Calculated properties

CrCuO6Sb (P42nm) was studied in r2SCANh, where its calculated direct band gap equals 1.31 eV, its volumetric mass density equals 6.10 g/cc and its energy relative to competing phases equals 84 meV/atom.

Within GGA-PBEsol, Bi6IrO12 (R-3) is found to have a calculated Eg of 0.17 eV.

When CaZrO3 (Pnma) is measured, the thermal conductivity is 4.6 W/(m K) (commercial dielectric ceramic grade). orthorhombic calcium zirconate was studied in Boltzmann equation in the hybrid HSE06, where its relative coherence contribution to the lattice thermal conductivity at 300 K (BTE, HSE06) equals 15.51 %, its ratio of maximum to minimum directional lattice thermal conductivity at 300 K from the Boltzmann transport equation with HSE06 equals 1.17, its phonon thermal conductivity κph in the direction where it is lowest, from the Boltzmann equation with HSE06 at 300 K equals 3.93 W m⁻¹ K⁻¹, its mean frequency-normalised phonon linewidth at 300 K from HSE06 Boltzmann transport equals 2.86 %, its mean phonon thermal conductivity at 300 K from Boltzmann transport with the HSE06 hybrid functional equals 4.35 W m⁻¹ K⁻¹ and its isotropically averaged κph for 20 nm grains at 300 K at the HSE06 level equals 2.51 W m⁻¹ K⁻¹.

CHo2N2O2 (P-3m1) was studied in rev-vdW-DF2 (remark: 4f moments left out), where its magnetization M equals 0.00 Bohr magnetons per atom.

Within HSE06, LuO6SbSn (P312) is found to have a volume per atom of 12.7 Å³ per atom.

When Cl2F16O8Pb9 (R-3) is measured, the volume is 16.84 Å³/atom (150 K, diffraction). Cl2F16O8Pb9 (R-3) was studied in r2SCAN+rVV10, where its volume per atom equals 16.3 Å³ per atom.

Within r2SCAN+U+rVV10, La2MgNiO6 (C2/m) is found to have a magnetization M of 0.00 Bohr magnetons per atom.

Ca3SnTe4 (P4/mmm) was studied in Boltzmann equation in r2SCAN, where its off-diagonal share of the lattice thermal conductivity at 300 K from r2SCAN Boltzmann transport equals 8.11 %, its κL,max/κL,min at 300 K (r2SCAN, BTE) equals 2.05, its lowest directional κL at 300 K (r2SCAN, phonon BTE) equals 1.29 W m⁻¹ K⁻¹, its mean relative phonon linewidth at 300 K (r2SCAN) equals 4.0 % and its isotropic average of the lattice thermal conductivity at 300 K at the r2SCAN level equals 2.2 W m⁻¹ K⁻¹.

In experiments on Ni3S2 (R32), the band gap is 0 eV (a metal, no gap). Ni3S2 (R32) (bands: r2scan, kelvin: 600) was studied in r2SCAN+DMFT on the frontier bands at 600 K, paramagnetic, where its PM-phase bandgap Eg with the frontier bands treated in DMFT equals 0.0 eV and its effective mass enhancement m*/mb (DFT+DMFT, frontier-band model) equals 1.3.

Within r²SCAN, a (100) slab of orthorhombic SRO is found to have a surface formation energy of 1.34 J/m2.

CdGaSbTe (R3m) was studied in r²SCAN, where its E_f equals -0.36 eV atom⁻¹.

Within r²SCAN, Mg3Nb6O11 (P-3m1) is found to have a BTE-calculated LTC along the a axis at 300 K using r2SCAN of 19.30 W m⁻¹ K⁻¹, a lattice contribution to the thermal conductivity along b at 300 K (Boltzmann transport, r2SCAN meta-GGA) of 19.30 W m⁻¹ K⁻¹, a lattice thermal conductivity along the c axis at 300 K (BTE, r2SCAN) of 15.84 W m⁻¹ K⁻¹, a thermal-conductivity-weighted median phonon mean free path at 300 K from r2SCAN BTE calculations of 114.4 nm, a direction-averaged phonon thermal conductivity of the isotopically pure crystal at 300 K from the Boltzmann transport equation with r2SCAN of 18.37 W m⁻¹ K⁻¹ and a 4-phonon to total scattering rate ratio for heat-carrying modes (phonon BTE, r2SCAN, 300 K) of 1.9 %.

Within r²SCAN, a (10-17) slab of B2O6ScY (R-3) (remark: perhaps lowered by a distortion) is found to have a surface formation energy of 1.11 J/m2.

AuSnTe (Pca21) was studied in optB86b-vdW, where its magnetization M equals 0.00 Bohr magnetons per atom.

Within r²SCAN, Heusler LiNi2Ge (Fm-3m) is found to have a phonon contribution to the resistivity at T = 300 K along the best-conducting axis of 9.48 μΩ-cm.

A (10-10) slab of B2Gd3Ni7 (P63/mmc) was studied in r²SCAN, where its surface formation energy equals 1.65 J/m2.

Within an optimally tuned hybrid (PBE-based), BaO3 (Aea2) is found to have a tuned short-range Fock exchange fraction α of 39.4 % and a quadratic spread of the Wannier function used to tune the functional of 2.75 Å².

AuIn2Y (Cmcm) was studied in r²SCAN, where its magnetization M equals 0.00 Bohr magnetons per atom.

Within r2SCANh, Ag3Cu3P2S8 (P1) is found to have a magnetization M of 0.00 Bohr magnetons per atom.

stoiberite (Cu5O10V2) was studied in r2SCAN+U, where its calculated Kane energy parameter of the lowest vertical band-to-band transition equals 0.06 eV, its calculated absorption onset offset E_onset − Eg equals 0.44 eV, its refractive-index anisotropy at 589 nm equals 0.167 and its n at 589 nm equals 2.80.

Within r2SCAN+rVV10, a (100) slab of Cs2O12W3Zr (C2) is found to have a surface formation energy of 2.42 J/m2.

Within r2SCAN+rVV10, Ag2CO3 (P21/m) (remark: with a line 77% as strong at 132 cm⁻¹) is found to have a position of the strongest Raman peak between 120 and 400 cm⁻¹ of 124 cm^-1.

Within Boltzmann equation in r2SCAN+rVV10, Mg4CdTe5 (P3m1) is found to have a κL,max/κL,min at 300 K (r2SCAN, BTE) of 1.68, a lowest directional κL at 300 K (r2SCAN, phonon BTE) of 3.95 W m⁻¹ K⁻¹, an average frequency-normalised phonon linewidth at 300 K (Boltzmann transport, r2SCAN) of 1.20 % and a Tr(κL)/3 at 300 K from DFT (r2SCAN) and the Boltzmann transport equation of 5.74 W m⁻¹ K⁻¹.

Within r²SCAN, Mn3O8Sr2 (C2/m) is found to have a volumetric mass density of 4.81 g/cc, an energy relative to competing phases of 24 meV/atom and a cohesion energy of 5.24 eV atom⁻¹.